Within r2SCAN meta-GGA, LiLuO2 [I41/amd] is found to have an atomic volume of 11.9 A^3/atom.

ThBiSb [I4/mmm] was studied in linear response in PBEsol, where its λ_ep equals 0.24.

Within r2SCAN+rVV10, K2Li2Th3P4 [P3m1] is found to have a formation energy of -1.14 eV atom⁻¹.

Cs3Mn2GeCl9 [P63/mmc] was studied in r2SCAN+rVV10, where its largest local moment equals 4.38 μ_B, its saturation magnetisation μ_0M_s equals 0.00 T and its magnetic energy difference ΔE = E_other − E_FM (lowest-energy other order) equals -21 meV per magnetic atom.

dipotassium trisulfide [Cmc21] was studied in r2SCAN meta-GGA, where its atomic volume equals 27.2 A^3/atom. As measured, it has a volume of 27.08 Å³/atom (diffraction).

Sr2SF2 [P-3m1] was studied in r2SCAN meta-GGA, where its formation energy equals -3.50 eV atom⁻¹.

SrGa2Te4 [I422] was studied in HSE06 hybrid DFT, where its atomic volume equals 33.4 A^3/atom. When SrGa2Te4 (Cccm) is measured, the volume is 32.54 Å³/atom (diffraction).

LiMgNiGe [F-43m] was studied in r2SCAN, for the best-conducting or the mean polarisation, where its lowest plasmon resonance energy (max-conductivity or avg. polarization) equals 15.47 eV.

SmTaO4 [P2/c] was studied in r2SCAN meta-GGA, where its formation energy equals -3.54 eV atom⁻¹.

CaMg5P4 [P-3m1] was studied in HSE06 hybrid DFT, where its calculated E_g (direct) equals 2.79 eV, its density ρ equals 2.32 g/cc and its formation energy ΔE_cp relative to the most competing phases equals 18 meV per atom.

Within r2SCAN meta-GGA, gallium sesquioxide [Pmn21] is found to have a net spin moment of 0.00 Bohr magnetons per atom.

CsLuO2 [P63/mmc] was studied in HSE06 hybrid DFT, where its calculated E_g (direct) equals 4.41 eV.

Within PBE with spin-orbit coupling, Ca2Au2BiSb [P3m1] is found to have a PBE+SOC band gap of 0.00 eV.

Within r2SCAN+rVV10, RhTeCl [C2/m] is found to have a formation energy of -0.70 eV atom⁻¹.

Within r2SCAN meta-GGA, Ca2HfNF5 [Imm2] is found to have an atomic volume of 12.8 A^3/atom.

Within r2SCAN+rVV10, Li3Au2I5 [C222] is found to have a formation energy of -0.78 eV atom⁻¹.

Within r2SCAN meta-GGA, scheelite-type SrMoO4 [I41/a] is found to have an electron effective mass of 2.82 m0.

Within r2SCAN meta-GGA, TiTaC2 [R-3m] is found to have an electron-phonon resistivity at 300 K of 15.4 μΩ-cm.

Zr2N2ICl [R3m] was studied in r2SCAN+rVV10, where its minimum energy separation to the next conduction band for states near the CBM equals 1.17 eV, its smallest separation ΔE_min to the next band for near-edge hole states equals 0.00 eV and its average in-plane hole effective mass equals 0.46 m0.

Within r2SCAN+rVV10, from the Fermi surface, CaY2Te3 [Immm] is found to have a mean plasma frequency of 4.34 eV.

Within DFT (PBEsol), CsNaAc2O4 [P3m1] is found to have a formation energy of -2.54 eV atom⁻¹.

monoclinic zinc metasilicate pyroxene was studied in r2SCAN meta-GGA, where its calculated VBM–CBM gap equals 4.21 eV.

Within HSE06 hybrid DFT, LaAg2GaS4 [I222] is found to have a calculated E_g (direct) of 1.42 eV and a density ρ of 5.25 g/cc.

Within PET-MAD, harmonic (on a structure that the potential relaxed and DFT didn't), SrBiI [P4/nmm] is found to have a MLIP-predicted lowest ω_opt(Γ) (< 0 if imaginary) of -39 1/cm, a highest Γ-point phonon frequency without LO-TO splitting (machine-learning potential) of 130 1/cm, a minimum phonon frequency over cell-doubling q-points with a machine-learned interatomic potential (negative values denote imaginary frequencies) of -38 1/cm, a wavenumber of the largest imaginary mode from a machine-learned force field (written as negative, 0 if absent) of -39 1/cm and a highest phonon frequency from a machine-learned interatomic potential of 143 1/cm.

Within r2SCAN meta-GGA, DyMgIn [P-62m] is found to have an atomic volume of 25.2 A^3/atom.

CsI2Br [R3m] was studied in G0W0 with the Bethe-Salpeter equation (from r2SCAN), where its lowest zero-momentum exciton energy E_X (G0W0/BSE) equals 2.49 eV and its calculated exciton binding energy included in the optical gap equals 1.53 eV.

Within r2SCAN meta-GGA, GaNbTe [P4/nmm] is found to have a net spin moment of 0.00 Bohr magnetons per atom.

SrNiIn2 [Cmcm] was studied in r2SCAN, for the best-conducting or the mean polarisation (remark: above a zero of ε1 at 1.93 eV that is too damped to count), where its lowest plasmon resonance energy (max-conductivity or avg. polarization) equals 11.41 eV.

SrAlCH [P3m1] was studied in r2SCAN meta-GGA, where its formation energy equals -0.21 eV atom⁻¹.

Within r2SCAN meta-GGA, CaLaO(BO3) [R3] is found to have a net spin moment of 0.00 Bohr magnetons per atom.

Ca4PdCd3 [Im-3m] (wavelength: 532, thickness: 10) was studied in DFT (PBEsol), where its b* equals -1, its C* (CIE L*C*h) equals 3, its solar absorptivity of a planar surface equals 32 %, its visible light transmission (VLT) at 10 nm film thickness equals 47 %, its width of the hyperbolic energy window equals 0.00 eV and its ΔR between polarizations at 532 nm equals 0 points.

Within r2SCAN+U, bismuth cobaltate [Cc] is found to have an atomic volume of 12.2 A^3/atom.